In experiments on Na2Ta4O11 (R-3c), the smallest direct gap is 4.5 eV (powder, UV-vis diffuse reflectance). Within PBE0, rhombohedral Na2Ta4O11 (R-3c) (single point on the r2SCAN geometry) is found to have a calculated least direct gap of 5.94 eV.

Tb4GaSbS9 (Aea2) was studied in PBE0, where its formation energy equals -1.76 eV/atom.